When ordered AlP0.5As0.5(11-20) in R3m (13.9 Å film) is calculated with HSE06, the ionisation energy is 5.93 eV.
When the (101) surface of MnFe in P4/mmm (7.9 Å film) is calculated with MEAM (force field), the surface energy is 1.65 J/m2.
When wurtzite carborundum(11-20) (6.2 Å film, hydrogen-capped) is calculated with PBEsol, the E_vac − E_CBM is 2.03 eV.
We ran MACE-MPA-0 (machine-learned potential) on PdNiGe2 in P21/m and found that its V/N is 15.1 Å³/atom.
When a neutral Cu vacancy in CuCo2S4 in I41/amd (28-atom cell, from the pure elements) is calculated with PBE, the formation energy is 1.29 eV.
We ran PBE on titanium replacing indium in InGaAsSb in R3m (1 in 7) (remark: doubtful: the moment doesn't fit the electron count, so bands are partly filled on this k-mesh) and found that its total spin magnetic moment of the cell is 0.750 μ_B and its maximum site-projected spin moment is 0.611 μ_B.
When YAl2N3 in Cmc21 is calculated with PET-OMat-S (machine-learned potential), the V/N is 12.6 Å³/atom.
We ran PBE on a two-dimensional structure of ordered MoSe1.5Te0.5 in Pmc21 (1 layer) (remark: doubtful: it includes the strain energy of another functional's geometry) and found that its energy of cleavage is -0.10 J/m2.
When antimony replacing silicon (site 1 of 2) in LaSi2TaO8 in I-4m2 (25% Sb) is calculated with PBE (remark: doubtful), the total spin magnetic moment of the cell is 0.103 μ_B and the maximum site-projected spin moment is 0.021 μ_B.
We ran rev-vdW-DF2 on GeC in Imm2 and found that its V/N is 14.2 Å³/atom.
When a neutral phosphorus-site vacancy (next to 4 Nb and 2 Ta) in ordered Ta0.5Nb0.5P in Imm2 (under -2% of biaxial strain in the (001) plane ({001} on the underlying tetragonal axes), 36-atom cell) is calculated with PBE, the mean outward NN displacement Δr around the defect is -0.003 Å and the max. displacement of host atoms is 0.041 Å.
When In2NAs in Pmn21 is calculated with rSCAN, the calculated band gap is 0.00 eV.
When open-framework Si (Si24) in Cmcm is calculated with r2SCAN, the lattice parameter a is 3.829 Å, the b is 10.71 Å and the c lattice constant is 12.67 Å. Experimentally, it has a = 3.815, b = 10.684, c = 12.628 Å (single crystal, 100 K, single-crystal X-ray diffraction, on the paper's own axes).
When GaAlB2N4 in Cm is calculated with PBE+D3(BJ), the calculated band gap is 4.02 eV.
We ran LDA on a neutral phosphorus-site vacancy (site 1 of 3) in Ga2BP3 in Cc (36-atom cell) and found that its max. displacement of host atoms is 0.565 Å.
We ran PBE on SrAlGeH(11-20) in P3m1 (8.5 Å film) and found that its ionisation energy is 3.95 eV.
We ran PBEsol on a neutral arsenic-site vacancy in wurtzite gallium(III) arsenide in P63mc (36-atom cell) and found that its mean outward NN displacement Δr around the defect is -0.197 Å and its max. displacement of host atoms is 0.381 Å.
We ran r2SCAN on L12 Pd3Au and found that its alloy formation energy referenced to the Fm-3m phases of palladium and gold is -72.68 meV atom⁻¹.
When AuAlGa(110) in F-43m (8.5 Å film) is calculated with PBEsol, the surface energy is 1.12 J/m2.
We ran WC on PbCd4S5(010) in C2/m (7.8 Å film) and found that its surface energy is 0.67 J/m2.
We ran EAM (force field) on W2Re(001) in Fmmm (13.2 Å film) and found that its surface energy is 2.50 J/m2.
When a (11-20)-oriented film of ordered Cs0.5Rb0.5I (about 11 Å thick ({110} on the underlying cubic axes), with K for the outermost Rb) is calculated with LDA, the E_vac − E_CBM is 2.26 eV.
We ran PBE0@PBE on GaAlO3(11-20) in R-3 (4.9 Å film) and found that its E_vac − E_CBM is 4.09 eV.
When strontium replacing yttrium in MgYAg in P31m (1 in 9) is calculated with r2SCAN, the density of states within about 0.4 eV of the Fermi energy is 0.782 states/eV per atom.
We ran PBE+D4 on ordered Mg0.5Cd0.5Te(11-20) in P3m1 (6.9 Å film) (remark: doubtful: it includes the strain energy of another functional's geometry) and found that its surface energy is 0.40 J/m2.
We ran PBE on AuPb2 in I4/mcm and found that its density of states within about 0.4 eV of the Fermi energy is 0.402 states/eV per atom.
When a neutral H interstitial in AgCu3O2 in R-3m (24-atom cell, from the pure elements) is calculated with r²SCAN+D3(BJ), the formation energy is 0.97 eV.
When InTaS2Se2(001) in P21/c (12.7 Å film) is calculated with r2SCAN, the E_vac − E_CBM is 5.67 eV.
We ran PET-OMAD-S (machine-learned potential) on ordered Sn0.5Ge0.25Si0.25(11-20) in R3m (6.5 Å film, hydrogen-capped) and found that its excess energy per unit surface area vs. the bulk and free H2 molecules is 0.355 J/m2.
We ran PET-OMat-S (machine-learned potential) on CaIn(100) in I4/mmm (10.9 Å film) and found that its surface energy is 0.80 J/m2.
We ran PBE on PtPb in P63/mmc and found that its V/N is 23.1 Å³/atom. When it is measured, the volume is 21.49 Å³/atom (diffraction).
We ran PET-OMAD-S+D3(BJ) (machine-learned potential) on ScNbSi2 in Pmn21 and found that its Voigt–Reuss–Hill shear modulus is 90.73 GPa, its isotropic Young's modulus in the Voigt–Reuss–Hill (VRH) scheme is 225.3 GPa, its VRH Poisson's ratio is 0.242, its polycrystalline longitudinal sound velocity is 7.165 km/s, its polycrystalline transverse sound velocity is 4.181 km/s and its elastic Debye temperature θ_D is 553.5 K.